a GaSb(BO$_{3}$)$_{2}$(10$\bar{1}$4) slab (space group R$\bar{3}$) was studied in r2SCAN+rVV10, where its ionization energy equals 6.55 eV.

NaMgCl$_{3}$ (space group Pnma) was studied in DD-RSH-CAM, where its computed excess of the least direct gap over the band gap by DD-RSH-CAM equals 0.00 eV.

CuPd$_{2}$Ir$_{3}$O$_{6}$ (space group P$\bar{3}$m1) was studied in r2SCAN, where its bulk modulus equals 201 GPa.

Within r2SCAN, Al6TeO12 (space group P-1) is found to have a lattice thermal conductivity along a at 300 K by the Boltzmann equation in r2SCAN of 15.92 W/(m K), a lattice thermal conductivity along b at 300 K by the Boltzmann equation in r2SCAN of 21.12 W/(m K), a lattice thermal conductivity along c at 300 K by the Boltzmann equation in r2SCAN of 12.57 W/(m K), a free path beyond which half of the heat is carried at 300 K by the Boltzmann equation in r2SCAN of 78.2 nm, a mean lattice thermal conductivity with one isotope of each element at 300 K by the Boltzmann equation in r2SCAN of 15.99 W/(m K) and a share of the heat-carrying phonons' scattering that is by four-phonon collisions at 300 K by the Boltzmann equation in r2SCAN of 2.0 %.

a Na$_{4}$Ag$_{3}$Al$_{10}$Si$_{4}$(0 0 1) slab (space group P4/nmm) was studied in r2SCAN, where its surface energy equals 0.27 J/m2.

Within r2SCAN, Cu$_{6}$AlSi (space group Pmm2) is found to have a shear modulus of 64 GPa and a Young's modulus of 169 GPa.

Within r2SCAN, with independent particles, HfIrSn (space group P-62c) is found to have a film's extinction coefficient k at 193 nm of 2.36, a film's refractive index n at 193 nm of 1.76 and a thickness for an optical density of 3 at 193 nm of 45 nm.

Within HSE06, CdSnGeAsP (space group P1) is found to have a volume of 24.1 Å³/atom.

Within r2SCAN+rVV10, Na$_{2}$SnBrCl$_{3}$ (space group Imm2) is found to have a volume of 27.0 Å³/atom.

NaBi3S5 (space group C2/c) was studied in r2SCAN+rVV10, where its static permittivity equals 70.7.

CuBO$_{2}$ (space group I$\bar{4}$m2) was studied in r2SCAN, where its energy of formation equals -1.65 eV/atom.

Within r2SCAN, TmSiO (space group R$\bar{3}$m) is found to have an energy above competing phases of -2 meV/atom.

Ir$_{2}$TiAl (space group I4/mmm) was studied in r2SCAN, where its shear modulus equals 132 GPa and its Young's modulus equals 337 GPa.

Within r2SCANh, Ge$_{3}$Si (space group P3m1) is found to have a net moment of 0.00 μB/atom.

Within r2SCAN+D4, Pt$_{4}$Te$_{3}$Se (space group R3m) is found to have a density of 11.61 g/cm³, an energy above competing phases of 31 meV/atom and a states at Fermi level of 0.47 per eV per atom.

Cs$_{3}$Cu$_{5}$O$_{4}$ (space group C2/m) was studied in r2SCAN, where its density equals 4.29 g/cm³, its energy above competing phases equals 54 meV/atom and its cohesive energy equals 3.64 eV/atom.

Within r2SCAN, GaO(OH) (gallium oxide hydroxide) (space group Pmn2$_{1}$) is found to have an energy of formation of -1.56 eV/atom. In the lab, GaO(OH) (Pnma) shows a formation enthalpy of -1.827 eV/atom (powder, from solubility measurements and heat-capacity entropy).

Within r2SCAN+U+rVV10, CuMg$_{3}$O$_{4}$ (space group P4$_{1}$22) is found to have a largest atomic moment of 0.70 μB, a magnetisation of 0.00 T and a lead of parallel spins over the best other order of -8 meV per magnetic atom.

SiC (carborundum) (space group Pnnm) (carriers: holes) was studied in PBEsol, with HSE06's band energies, where its hole mobility from full matrix elements, along the best axis equals 200 cm²/(V s), its weighted hole mobility, the mobility times the density-of-states mass to the power 3/2 equals 380 cm²/(V s), its momentum relaxation time of holes equals 93 fs, its size of the Seebeck coefficient with 10¹⁸ holes per cm³, by that model equals 530 μV/K, its acoustic phonons' share of the holes' resistance, to the nearest 5% equals 30 % and its holes' density-of-states mass on HSE06's bands equals 1.94 mₑ.

As$_{4}$S$_{3}$ (tetraarsenic trisulfide) (space group P6$_{3}$mc) was studied in r2SCAN+rVV10, where its computed least direct gap equals 2.56 eV.

Ba$_{4}$PtBi$_{2}$ (space group I$\bar{4}$2d) was studied in r2SCAN+rVV10, where its volume equals 39.0 Å³/atom.

a BaTaO$_{3}$(3 1 0) slab (space group Pm$\bar{3}$m) was studied in r2SCAN, where its surface energy equals 1.25 J/m2.

AgMg2InS4 (space group Cmmm) was studied in HSE06, where its computed least direct gap equals 0.73 eV.

Within r2SCAN, a Ca$_{3}$Sc$_{4}$O$_{8}$(3 1 2) slab (space group C2/m) is found to have a surface energy of 1.00 J/m2.